| compound | space group | case | theory | remark | result | experiment |
|---|---|---|---|---|---|---|
| CuCrO2 | P63/mmc | - | r2SCAN+U | - | modulus of rigidity 61.2 GPa; elastic modulus (E) 164 GPa | - |
| Ni2LiCl6 | Fdd2 | - | PBE | - | density ρ 2.93 g cm⁻³; decomposition energy ΔE_d (compound minus competing phases) 36 meV/atom; cohesive energy 3.03 eV per atom | - |
| Rh2NbAl | Fm-3m | - | PBE | - | magnetic moment 0.00 μ_B/atom | - |
| CrN | P63mc | - | PBE | - | V/N 8.2 Å³/atom | CrN (Fm-3m): volume = 8.92 Å³/atom (diffraction) |
| BeCO3 | Ama2 | gap: HSE06, wavelength: 589, thickness: 500 | r2SCAN with independent particles and HSE06's gap, at 589 nm | - | n at 589 nm (for ħω < direct E_g) 1.56; birefringence at 589 nm (if below the direct band gap) 0.144 | - |
| Pb3SiO5 | P1 | - | HSE06 | - | calculated smallest direct band-gap energy E_g,dir 3.58 eV | - |
| TiKCl3 | Pnma | - | r2SCAN+rVV10 | - | density ρ 2.59 g cm⁻³; decomposition energy ΔE_d (compound minus competing phases) -4 meV/atom; cohesive energy 4.01 eV per atom | - |
| SnSrCl4 | Pmc21 | - | r2SCAN+rVV10 | - | formation enthalpy -2.06 eV per atom | - |
| AgNa2O2 | Immm | - | r²SCAN | the crystal is unstable | energy cost of O2 loss 0.29 eV per molecule | - |
| LaMgAl | Imma | compare: mixture | LDA | - | V_0 (LDA) 23.28 Å³/atom; E_form calculated within the LDA -0.303 eV per atom | - |
| VBiSr2O6 | Cmc21 | - | HSE06 | - | calculated electronic band gap 4.18 eV | - |
| Ag2Gd | I4/mmm | - | r2SCAN+rVV10 | - | formation enthalpy -0.25 eV per atom | - |
| Hf2LuCN | P3m1 | - | r²SCAN | - | formation enthalpy -1.12 eV per atom | - |
| SnNb3H | P42/mmc | - | r²SCAN | - | magnetic moment 0.00 μ_B/atom | - |
| CaFeSi | P4/nmm | - | PBE | - | magnetic moment 0.00 μ_B/atom | - |
| Ni6TiSi | P4/mmm | - | r²SCAN | - | formation enthalpy -0.43 eV per atom | - |